MGGAC run on (101) Al2TeSe4 surface (I4/m), slab thickness = 9.7 Å finished: calculated band gap = 2.33 eV
DFT-HSE06 run on (100) Ag2GeO3 surface (Cmc21), slab thickness = 4.8 Å finished: calculated band gap = 2.65 eV [observed: bulk Ag2GeO3 (phase not stated): band gap = 1.8 eV]
HSE12 run on KNaAuAsO4 (I-4) finished: calculated band gap = 2.31 eV
DFT-HSE06 run on CaH2 (Fm-3m) finished: calculated band gap = 1.11 eV
DFT-HSE06 run on ZrCoSi (P4/nmm), (100) surface, 16.7 Å film finished: calculated band gap = 0.00 eV
DFT-PBEsol run on Co5Al3 (Cmmm) finished: calculated band gap = 0.00 eV
DFT (LDA) run on CdZn3Se4 (I-42m) finished: calculated band gap = 0.99 eV [observed: CdZn3Se4 (alloy, F-43m): band gap = 2.46 eV (film, 15 K, photoluminescence)]
rVV10 run on Pt8Ag (P-31m), (10-10) surface, 8.3 Å film finished: calculated band gap = 0.00 eV
DFT-HSE06 run on Ba2Pt3 (Cmce) finished: calculated band gap = 0.00 eV
HSE12s run on Ca2Mg3La (P4/mmm) finished: calculated band gap = 0.00 eV
DFT-PBEsol run on (110) Sr3Al2Ge4 surface (C2/m), slab thickness = 11.8 Å finished: calculated band gap = 0.00 eV
DFT-HSE06 run on (010) TaW surface (P-1), slab thickness = 10.5 Å finished: calculated band gap = 0.00 eV
HSE12s run on Li2PtBr6 (P-31m), 2D form, 3 ML finished: calculated band gap = 3.04 eV
r2SCAN+D3(BJ)-ATM run on (001) Ru6Al5P surface (Immm), slab thickness = 18.8 Å finished: calculated band gap = 0.00 eV
DFT-HSE06 run on Ge3N4, (0001) film, about 8 Å thick, with P for the outermost N finished: calculated band gap = 2.15 eV
LAK run on Rb2TeBrCl3I2 (Cm) finished: calculated band gap = 2.08 eV
DFT-HSE06 run on (110) RuFe2Al3 surface (P4/mmm), slab thickness = 8.2 Å finished: calculated band gap = 0.00 eV
DFT-HSE06 run on VCr8 (I4/mmm) finished: calculated band gap = 0.00 eV
DFT-HSE06 run on FrSnAs (P63mc) finished: calculated band gap = 0.49 eV
DFT (LDA) run on cotunnite-type ZrO2 finished: calculated band gap = 2.88 eV [observed: ZrO2 (phase not stated): band gap = 5.8 eV]
DFT-HSE06 run on BeSnSb2 (I-42d), (110) surface, 6.4 Å film finished: calculated band gap = 0.00 eV
M11-L run on Sc3Hf2ZrIr6 (Cmmm) finished: calculated band gap = 0.00 eV
AM05 run on Sc2Te3 (R-3c) finished: calculated band gap = 0.40 eV
HSE12 run on (110) MgSc4Ag surface (P4/mmm), slab thickness = 9.2 Å finished: calculated band gap = 0.00 eV